At the HSE06 hybrid DFT level, beta-strontium dibromide in Fm-3m shows a theoretical band gap of 5.32 eV.
At the HSE06 hybrid DFT level, CdSbAs in I212121 shows a theoretical band gap of 0.46 eV.
According to DFT (PBEsol), Ti₄TaS₅ in P-6m2 has a theoretical band gap of 0.00 eV.
At the r2SCAN+rVV10 level, KTmSe₂ in R-3m (remark: 4f levels left out) shows a theoretical band gap of 2.30 eV.
According to HSE06 hybrid DFT, Ca₄(O₂)F₆ in Cmmm has a theoretical band gap of 4.44 eV.
At the r2SCAN meta-GGA level, CuAg₂Ge₂Si₃P₆ in I-42m shows a theoretical band gap of 0.62 eV.
At the DD-r2SCANH with spin-orbit coupling level, RaSiO3 in P212121 shows a theoretical band gap of 7.61 eV.
According to r2SCAN+U, HfVO₃ in Pnma has a theoretical band gap of 1.35 eV.
According to HSE06 hybrid DFT, NiPtP4 in P21/c has a theoretical band gap of 0.26 eV.
At the evGW0 level, RuAs₄ in P-1 shows a theoretical band gap of 0.93 eV.
At the HSE06 hybrid DFT level, Zn₅O₄F₂ in Amm2 shows a theoretical band gap of 2.89 eV.
According to r2SCAN meta-GGA, LaW₂Al₄ in I4/mmm has a theoretical band gap of 0.00 eV.
At the HSE06 hybrid DFT level, CuAl₃P₂Se₂ in P-4m2 shows a theoretical band gap of 1.89 eV.
According to HSE06 hybrid DFT, BaZn2(AsO4)2 in R-3 has a theoretical band gap of 4.79 eV.
At the r2SCAN meta-GGA level, CaInF₃ in R3m shows a theoretical band gap of 3.43 eV.
According to HSE06 hybrid DFT, PbSnO₄ in Cmmm has a theoretical band gap of 1.37 eV.
According to r2SCAN meta-GGA, TlInO₂ in Ima2 has a theoretical band gap of 2.00 eV.
Experimentally, MgSnN2 (alloy, Fm-3m) has a band gap of 2.3 eV. According to HSE06 hybrid DFT, magnesium tin nitride (MgSnN₂) in P2₁/c has a theoretical band gap of 2.21 eV.
At the r2SCAN meta-GGA level, Ga₃Rh₅O₁₂ in R3 shows a theoretical band gap of 1.60 eV.
According to HSE06 hybrid DFT, Ge₅P₆ in C2/m has a theoretical band gap of 1.25 eV.
At the HSE06 hybrid DFT level, Ba₂AlSbTe₅ in Pnma shows a theoretical band gap of 2.04 eV.
According to DD-r2SCANH with spin-orbit coupling, CaAs₂O₆ in P-31m has a theoretical band gap of 7.34 eV.
According to HSE06 hybrid DFT, Mo₄Sb₆Te₁₇ in P312 has a theoretical band gap of 0.74 eV.
According to HSE06 hybrid DFT, LiTiPtTl in F-43m has a theoretical band gap of 1.23 eV.